Simulation summary

According to DFT (r2SCAN), VO (vanadium oxide) (C2/m) has a formation energy of -2.2 eV per atom. When VO (face-centred cubic, NaCl type, Fm-3m) is measured, the formation enthalpy is -432 kJ/mol (298 K).
According to r2SCAN+rVV10, MgHfN2 (magnesium hafnium nitride) (I4_1/amd) has a formation energy of -1.7 eV per atom.
At the DFT-PBE level, intermetallic ErCoSn (Pnma) shows a formation energy of -0.5 eV per atom.
At the r2SCAN+U level, ZnMn3O4 (zinc manganese oxide) (P6_3mc) shows a formation energy of -1.9 eV per atom.
At the r2SCAN+rVV10 level, LaSbSe (Pnma) shows a formation energy of -1.8 eV per atom.
According to DFT (r2SCAN), BaNb2O6 (Amm2) has a formation energy of -3.1 eV per atom.
According to hybrid DFT (HSE06), CrAsO4 (I4_1md) has a formation energy of -1.7 eV per atom. Experimentally, CrAsO4 (phase not stated) has a formation enthalpy of -1062.1 kJ/mol (298.15 K).
According to r2SCAN+U, Ni2ScRuO6 (nickel scandium ruthenium oxide) (R3) has a formation energy of -1.9 eV per atom.
At the DFT (r2SCAN) level, ErMo2Al4 (I4/mmm) shows a formation energy of -0.4 eV per atom.
According to r2SCAN+rVV10, Sr2TeBr2 (P-3m1) has a formation energy of -2.2 eV per atom.
According to DFT (r2SCAN), intermetallic CaMgPt2 (P6_3/mmc) has a formation energy of -0.8 eV per atom.
At the DFT (r2SCAN) level, intermetallic Rh2CoSn (I4/mmm) shows a formation energy of -0.3 eV per atom.
According to hybrid DFT (HSE06), La4N2Te3 (Pnnm) has a formation energy of -1.7 eV per atom.
At the DFT-PBE level, intermetallic PtPb4 (P4/nbm) shows a formation energy of -0.1 eV per atom.
At the DFT-PBE level, Heusler Co2MnSi (Fm-3m) shows a formation energy of -0.4 eV per atom. Measurements on it find a formation enthalpy of -169 kJ/mol (at 298 K, by direct synthesis calorimetry).
At the DFT (r2SCAN) level, BiCuF6 (bismuth copper fluoride) (P2_1/c) shows a formation energy of -2.1 eV per atom.
At the r2SCAN+U level, Ba6Mn2PdTe3O18 (Immm) shows a formation energy of -2.3 eV per atom.
At the DFT (r2SCAN) level, Eu(OH)I2 (P21/m) shows a formation energy of -1.7 eV per atom.
According to DFT (r2SCAN), Ru2Ir3Be4Si (R-3m) has a formation energy of -0.6 eV per atom.
At the r2SCAN+U level, Mn16O31 (Amm2) shows a formation energy of -1.8 eV per atom.
According to r2SCAN+rVV10, CsAc2CuSe4 (cesium actinium copper selenide) (Cmcm) has a formation energy of -1.8 eV per atom.
At the PBE+U level, SrFe2O4 (Ama2) shows a formation energy of -2.1 eV per atom.
At the DFT (r2SCAN) level, intermetallic U2Pt2In (P4/mbm) shows a formation energy of -0.8 eV per atom.
According to DFT (r2SCAN), Ru2SiAs (P21/m) has a formation energy of -0.5 eV per atom.
According to DFT-PBE, Mg2NbN3 (C2/c) has a formation energy of -1.0 eV per atom.
At the r2SCAN+rVV10 level, tetragonal Rb2TeBr6 shows a formation energy of -1.2 eV per atom.
At the r2SCAN+D4 level, LuBiTe3 (lutetium bismuth telluride) (R3m) shows a formation energy of -0.9 eV per atom.
According to DFT (r2SCAN), Cs2TlBiF6 (cesium thallium bismuth fluoride) (P-3m1) has a formation energy of -2.5 eV per atom.
At the DFT (r2SCAN) level, Bi2CuO4 (bismuth copper oxide) (Pnnm) shows a formation energy of -1.1 eV per atom.
At the DFT (r2SCAN) level, Na2GeIrO6 (P2_1/c) shows a formation energy of -1.4 eV per atom.
According to r2SCAN+D3, β-ZrNI has a formation energy of -1.6 eV per atom.
At the r2SCAN+rVV10 level, Lu2SnTe4 (lutetium tin telluride) (P4_122) shows a formation energy of -1.1 eV per atom.